Mo₃Te₃I in R3̄, No. 148, (112̄3) face by DFT (r2SCAN) => electron work function 4.8 eV
lanthanum iron oxide perovskite in Pnma, No. 62, ion: O, by: vacancy, directions: 1 by a search for hops corrected in HSE06 (with a learned potential, which alone relaxed some or all structures) (remark: here with no correction for the supercell's size) => Em(V_O) along the lowest-barrier path (HSE06) 0.43 eV
Bi₂OS₂ in Cmcm, No. 63 by hybrid DFT (HSE06) => calculated bandgap energy 1.2 eV [experiment: Bi2OS2 (tetragonal layered, CeOBiS2 type, P4/nmm): band gap = 0.99 eV (powder, diffuse reflectance)]
Si₂As₂H₇ in P1̄, No. 2 by DFT (r2SCAN) => shear modulus of elasticity 3 GPa, tensile modulus 7 GPa
Al₁₁Cs₃O₁₈ in P3̄m1, No. 164 by r²SCAN+rVV10 => compression modulus 112 GPa
ScCsTeSe in P2₁/m, No. 11 by r²SCAN+rVV10 => minimum anti-site pair energy 3.34 eV
TiCa₄N₄ in P1̄, No. 2 by DFT (r2SCAN) => E_form -1.4 eV/atom
V₇TaAl₆Ga₃Zn₁₄CuN₃₂ in P1, No. 1, Li substituting for Zn (Li(Zn)) by the study of a defect (r²SCAN, along one configuration coordinate) => width of the acceptor-related luminescence band at room temperature 0.29 eV, HR factor of the defect 2.6
ZnHfAs₂ in I4̄2d, No. 122 by RPBE => Ead of H using RPBE -0.48 eV
BaTa2O6 in P-31m by DFT (r2SCAN) => static εr 15 [experiment: BaTa2O6 (phase not stated): static permittivity = 22 (film, sputtered)]
SmKP₂S₆ in P2₁, No. 4 by the study of doping limits (r²SCAN, against HSE06's band edges) => CBM energy minus n-type Fermi-level pinning energy 1.04 eV, EF − EV at the p-type doping limit 0.54 eV
Ga₂Zn₃IrNi₆ in P1, No. 1, (001) face by DFT (r2SCAN) (remark: on the NiIrZn2 side of (001), next to Ir) => activation barrier Ea for dissociative adsorption of CH₄(g) calculated with the r2SCAN functional 0.49 eV, Ea(CH₄* dissociation, r2SCAN) 0.56 eV, r2SCAN transition-state energy for CH₄ dissociation 0.49 eV
Os₂TaHf in Fm3̄m, No. 225 by r²SCAN+rVV10 => volume per atom 16 A^3/atom
ScBiO₄ in Cmmm, No. 65, (010) face by HSE06, as a correction to r²SCAN+rVV10 => IP_HSE06 8.61 eV, electron affinity χ of the lowest-energy surface calculated with HSE06 6.81 eV
AuCu3-type Pd₃Mg by DFT (r2SCAN) => volume per atom 15 A^3/atom
Ir₈ZnBa₇F₄₈ in P1, No. 1 by DFT (r2SCAN) => crystallographic density Dx 6.32 g/cc, energy relative to the most stable decomposition products 20 meV/atom, crystal binding energy relative to isolated atoms 4.41 eV/atom
LuNi5 in P6/mmm by DFT (r2SCAN) => net magnetization 0.3 μB/atom
alpha-dicobalt silicide, (013) face by DFT (r2SCAN) => surface energy per unit area 2.1 J m-2
CmN in Fm-3m by DFT (r2SCAN) => largest atomic magnetic moment 6.52 μB, magnetisation μ0M 2.55 T, modulus of the electron spin polarization P(EF) 53 %, ferromagnetic stabilization energy relative to the lowest competing magnetic order 15 meV per magnetic atom
Pt₃Te₅Se in P31m, No. 157 by r²SCAN+rVV10 => exfoliation energy 25.3 meV/Å², exfoliation energy per unit area without the van der Waals term 4.6 meV/Å²
NbSbO₅ in P1̄, No. 2 by DFT (r2SCAN) => shear modulus of elasticity 82 GPa, tensile modulus 202 GPa
Li₆NaRbSi₈O₂₀ in C2/m, No. 12 by r²SCAN+rVV10 => crystallographic density Dx 2.56 g/cc, energy relative to the most stable decomposition products 23 meV/atom, crystal binding energy relative to isolated atoms 5.80 eV/atom
ZnMn₁₆Ca₇As₁₆ in P3m1, No. 156, (101̄1) face by DFT (r2SCAN) => surface energy per unit area 0.6 J m-2
Sc₄CsSiO₂Te₂ in P4/mmm, No. 123 by DFT (r2SCAN) => net magnetization 0.0 μB/atom
GdIn7Se19S in P21 by hybrid DFT (HSE06) => calculated bandgap energy 2.0 eV
Cd₄OTe₃ in I4̄2m, No. 121 by hybrid DFT (HSE06) => calculated bandgap energy 0.8 eV
Ir₄Hf₃Si₄ in Immm, No. 71 by DFT-LDA => E_form -1.0 eV/atom
TaAlCa₄O₈ in P2₁/c, No. 14 by DFT (r2SCAN) => crystallographic density Dx 4.78 g/cc, energy relative to the most stable decomposition products 36 meV/atom, crystal binding energy relative to isolated atoms 6.33 eV/atom
BiRhTi4Sn14O40 in P-1 by r²SCANh => calculated band gap with SOC 1.61 eV, crystallographic density Dx 6.67 g/cc, energy relative to the most stable decomposition products 38 meV/atom
CdHg₂TeS₂ in Cc, No. 9 by hybrid DFT (HSE06) => calculated bandgap energy 0.6 eV
Y7TcSi8O28 in P1, (110) surface by DFT (r2SCAN) => surface energy per unit area 1.1 J m-2
Y₆N₂H₄As₅ in C2/m, No. 12, (001) face by r²SCAN+D4 => surface energy per unit area 0.1 J m-2